Calculated properties

Compound, Space group, Case, Functional, Remark, Calculated VBM–CBM gap [eV], observed
InAlBi2, Pmmn, -, r2SCAN, -, 0.00, -
MoN2, P-6m2, "+2.25% biaxial strain in the (0001) plane, other dimensions held", HSE06, -, 1.19, -
rhombohedral AuNiO2, R-3m, -, HISS, doubtful: the cell isn't fully relaxed, 0.00, -
orthorhombic CdHgZnS3, Imm2, -, TASK, -, 1.85, -
monoclinic Nb10CoRh, C2/m, biaxially strained by +3% in the (100) plane, v2-sregTM, -, 0.00, -
ZnTiN2, I-42d, +4.5% biaxial strain in the (001) plane, HSE06, -, 2.93, -
cubic Al3Ge, Fm-3m, -, WC, -, 0.00, -
rhombohedral Ba2MgAlBO6, R3m, -, DD-RSH-CAM, -, 7.11, -
TaVPt6, Cmmm, +1.6% biaxial strain in the (001) plane, PBEsol, -, 0.00, -
orthorhombic MgHgBeS3, Imm2, biaxially strained by -4.5% in the (001) plane, HSE06, -, 2.50, -
trigonal SnPt2Se6, P-3m1, "+1.5% equibiaxial strain in (0001), other strain components zero", r2SCAN+D3(BJ)+SOC, -, 0.00, -
Ga3Al2BAs6, P3m1, +0.8% biaxial strain in the (0001) plane, HSE06, -, 0.63, -
Na2Li2Zn2Se3S, Cm, -, GW (G0W0@PBE), -, 2.54, -
rhombohedral Hf2NbC2, R-3m, -, HSEsol, -, 0.00, -
tetragonal NaInSnO4, I-4, -, SCAN0, -, 4.42, -
β-Sn, I41/amd, -0.8% biaxial strain in the (100) plane, WC+SOC, -, 0.00, "unstrained Sn (I41/amd): band gap 0 eV (a metal, no gap)"
rhombohedral Ba3Ta2O8, R-3m, -, HSE06, -, 6.05, -
BeZn3Te4, P-4m2, +1.2% biaxial strain in the (100) plane, HSE06, -, 2.46, -
Nb3RuCN2, Immm, -, HSE03, -, 0.00, -
LaYSiSe, R3m, on the lattice of LaYGeSe, PBEsol, -, 0.00, -
monoclinic HfSnS2Se2, Pm, -, BEEF-vdW, -, 0.00, -
tetragonal CaScRh2, P4/mmm, -, OFR2, -, 0.00, -
La3Rh2In3, P-62m, on the lattice of Sc3Rh2In3, MS2, -, 0.00, -
tetragonal ordered Mo0.5W0.5Pt4, P4/m, -, HSE06, -, 0.00, -